Computed values

According to DFT (r2SCAN), orthorhombic Cr2B has an average volume per atom of 9 Å^3/atom. As measured, Cr2B (I4/mcm) has a volume of 9.67 Å³/atom (diffraction).
At the r2SCAN+rVV10 level, Cs2AgWCl6 in #225 shows a site magnetic moment (max.) of 1.80 Bohr magnetons, a magnetic polarization J of 0.00 T and an energy of the lowest non-ferromagnetic order relative to the ferromagnetic state of -5.2 meV per magnetic atom.
According to r2SCAN+U+rVV10, MnTiI5 in #13 has an enthalpy of formation of -0.8 eV atom⁻¹.
At the DFT (PBE) level, tetragonal ZrOS shows an enthalpy of formation of -2.5 eV atom⁻¹.
At the DFT (PBE) level, CsCl-type GdAu shows a compression modulus of 78 GPa.
At the DFT (r2SCAN) level, ErS2 in #140 shows an enthalpy of formation of -1.6 eV atom⁻¹.
According to DFT (r2SCAN), Y2Co2Al in #71 has a ρ of 5.60 g/cc, a decomposition energy ΔEd (compound minus competing phases) of 5 meV atom⁻¹, an atomization energy per atom of 4.53 eV atom⁻¹ and a DOS at the Fermi level of 0.42 per eV per atom.
At the DFT (r2SCAN) level, Ca7Zr3Sb2O18 in #143 shows a theoretical bandgap energy of 4.5 eV.
According to DFT (PBE), HoAl3(BO3)4 in #155 has an average volume per atom of 9 Å^3/atom. In the lab, it shows a volume of 9.00 Å³/atom (100 K, diffraction).
At the DFT (PBE) level, BaCrCl4 in I41md shows an enthalpy of formation of -1.7 eV atom⁻¹.
At the r2SCAN+U level, LiMoP2O7 in #5 shows an average volume per atom of 11 Å^3/atom. Experimentally, LiMoP2O7 (P21) has a volume of 12.40 Å³/atom (diffraction).
At the DD-RSH-CAM with spin-orbit coupling level, Sr2ZnO2Br2 in #139 shows a theoretical bandgap energy of 5.1 eV.
At the DFT (r2SCAN) level, La2CuAuGa4 in #38 shows a ρ of 8.01 g/cc, a decomposition energy ΔEd (compound minus competing phases) of 24 meV atom⁻¹, an atomization energy per atom of 4.01 eV atom⁻¹ and a DOS at the Fermi level of 0.53 per eV per atom.
At the r2SCAN+rVV10 level, MnSeO3 in #62 shows a net magnetic moment μ of 0.0 μB per atom.
At the DFT (PBE) level, BaCrFeAs2 in I-4m2 shows a net magnetic moment μ of 0.0 μB per atom.
According to DFT (r2SCAN), MgCoGe in #74 has a ρ of 5.97 g/cc, an atomization energy per atom of 3.53 eV atom⁻¹ and a DOS at the Fermi level of 0.365 per eV per atom.
According to r2SCAN with spin-orbit coupling, TlBiCdTe3 in R3m has a valley splitting at the valence band maximum (r2SCAN) of 0.000 meV.
At the DFT (r2SCAN) level, Li2MgSi in #216 shows an average volume per atom of 16 Å^3/atom.
At the DFT (r2SCAN) level, Ti3W2C5 in R-3m (no spin) shows a compression modulus of 319 GPa.
According to r2SCAN, harmonic, Lu2NbO5(OH) in #2 has a frequency of the lowest-lying optic mode at the Brillouin-zone centre (r²SCAN, imaginary taken as negative) of -121 cm⁻¹, a r2SCAN frequency of the highest-lying Γ phonon before the LO-TO correction of 3809 cm⁻¹, a lowest wavenumber of the cell-doubling phonons calculated with r2SCAN (negative if imaginary) of -121 cm⁻¹, a r²SCAN minimum phonon frequency (negative if imaginary, otherwise set to 0) of -121 cm⁻¹ and a maximum phonon frequency (r2SCAN) of 3813 cm⁻¹.
At the r2SCAN+rVV10 level, Tl2IBr in R-3m shows an enthalpy of formation of -0.8 eV atom⁻¹.
At the DFT (r2SCAN) level, PdBr2 in #12 shows an average volume per atom of 29 Å^3/atom. Experimentally, PdBr2 (C2/c) has a volume of 27.39 Å³/atom (diffraction).
According to DFT (r2SCAN), NaThFeH5 in #44 has a net magnetic moment μ of 0.0 μB per atom.
At the PBEsol+DMFT at 600 K with a fixed double counting, paramagnetic level, NaNi2S2 in #139 (double counting: fixed, kelvin: 600) shows an energy gap from paramagnetic DMFT of 0.0 eV, a correlation-induced mass enhancement calculated with DMFT of 1.7, a DMFT-calculated electronic heat capacity coefficient per f.u. of 20.4 mJ/(mol K²), a maximum single-axis long-lived local moment of the paramagnetic phase from DMFT of 0.3 Bohr magnetons and a largest equal-time local moment along one axis in DMFT of 1.07 Bohr magnetons.